{"compound": "Li2SrSi", "space_group": "Pmmn", "method": "r2SCAN meta-GGA", "volume [A^3/atom]": 22.7}
{"compound": "monoclinic LuRb₂CsF₆", "space_group": "Pc, monoclinic", "method": "r2SCAN meta-GGA", "volume [A^3/atom]": 21.2}
{"compound": "La2CoCuI", "space_group": "Amm2", "method": "r2SCAN meta-GGA", "volume [A^3/atom]": 26.9}
{"compound": "cubic TlBH₄", "space_group": "F4̄3m, cubic", "method": "r²SCAN+rVV10", "volume [A^3/atom]": 12.6}
{"compound": "tetrarooseveltite (BiAsO₄)", "method": "DFT (PBEsol)", "volume [A^3/atom]": 12.6, "experiment": "volume = 12.58 Å³/atom (diffraction)"}
{"compound": "tetragonal CsCl₄", "space_group": "I4₁/amd, tetragonal", "method": "r²SCAN+rVV10", "volume [A^3/atom]": 31.3}
{"compound": "Sr2PdH6", "space_group": "Fmmm", "method": "r2SCAN meta-GGA", "volume [A^3/atom]": 12.8}
{"compound": "hexagonal InLiI₂", "space_group": "P6₃/mmc, hexagonal", "method": "r²SCAN+rVV10", "volume [A^3/atom]": 33.1}
{"compound": "tetragonal TaCu₂NaS₄", "space_group": "P4̄2m, tetragonal", "method": "r²SCAN+rVV10", "volume [A^3/atom]": 23.6}
{"compound": "monoclinic La₂C₂Cl", "space_group": "C2/c, monoclinic", "method": "r²SCAN+rVV10", "volume [A^3/atom]": 20.7}
{"compound": "monoclinic OsTh₂Ge₂", "space_group": "C2/m, monoclinic", "method": "r2SCAN meta-GGA", "volume [A^3/atom]": 23.2}
{"compound": "rhombohedral Al₂SrSb₂O₇", "space_group": "R32, rhombohedral", "method": "r2SCAN meta-GGA", "volume [A^3/atom]": 16.1}
{"compound": "hexagonal PtNaP", "space_group": "P6̄m2, hexagonal", "method": "DFT (PBEsol)", "volume [A^3/atom]": 19.9}
{"compound": "trigonal SnTlAs", "space_group": "P3m1, trigonal", "method": "r2SCAN meta-GGA", "volume [A^3/atom]": 28.9}
{"compound": "LiIBr2", "space_group": "P42/m", "method": "r²SCAN+D4", "volume [A^3/atom]": 36.5}
{"compound": "cubic CuNi₃N", "space_group": "Pm3̄m, cubic", "method": "r2SCAN meta-GGA", "volume [A^3/atom]": 10.1}
{"compound": "orthorhombic NiK₂Te₂", "space_group": "Immm, orthorhombic", "method": "r²SCAN+rVV10", "volume [A^3/atom]": 30.5}
{"compound": "Na4O(NO2)2", "space_group": "Fmmm", "method": "r²SCAN+rVV10", "volume [A^3/atom]": 13.5}
{"compound": "rhombohedral YOCl", "space_group": "R3̄m, rhombohedral", "method": "r2SCAN meta-GGA", "volume [A^3/atom]": 19.9, "experiment": "YOCl (P4/nmm): volume = 16.75 Å³/atom (diffraction)"}
{"compound": "LiMg2Tl5", "space_group": "R-3m", "method": "r2SCAN meta-GGA", "volume [A^3/atom]": 25.6}
{"compound": "rhombohedral AlZn₃PS₃", "space_group": "R3m, rhombohedral", "method": "DFT (PBE)", "volume [A^3/atom]": 20.4}
{"compound": "cubic AlFe₂Si", "space_group": "Fm3̄m, cubic", "method": "r2SCAN meta-GGA", "volume [A^3/atom]": 10.7}
{"compound": "tetragonal BiSrLi", "space_group": "P4/nmm, tetragonal", "method": "HSE06 hybrid DFT", "volume [A^3/atom]": 29.3}
{"compound": "AgHg2AsI2", "space_group": "I-42d", "method": "r²SCAN+rVV10", "volume [A^3/atom]": 32.5}
{"compound": "trigonal AlMgTe₂I", "space_group": "P3m1, trigonal", "method": "r²SCAN+rVV10", "volume [A^3/atom]": 31.9}
{"compound": "hexagonal NbSb", "space_group": "P6₃/mmc, hexagonal", "method": "r²SCAN+rVV10", "volume [A^3/atom]": 20.9}
{"compound": "orthorhombic Ga₂LiTe₂Cl₃", "space_group": "Imm2, orthorhombic", "method": "r2SCAN meta-GGA", "volume [A^3/atom]": 28.9}
{"compound": "tetragonal MgSiTe₅", "space_group": "I4̄, tetragonal", "method": "r²SCAN+rVV10", "volume [A^3/atom]": 32.0}
{"compound": "RaIn2O4", "space_group": "Fd-3m", "method": "r2SCAN meta-GGA", "volume [A^3/atom]": 16.6}
{"compound": "rhombohedral CsBrO₃", "space_group": "R3m, rhombohedral", "method": "r²SCAN+rVV10", "volume [A^3/atom]": 19.2}
{"compound": "tetragonal In₂PdMg₂", "space_group": "P4mm, tetragonal", "method": "r2SCAN meta-GGA", "volume [A^3/atom]": 20.5}
{"compound": "orthorhombic FeNbP", "space_group": "Pnma, orthorhombic", "method": "DFT (PBEsol)", "volume [A^3/atom]": 12.4}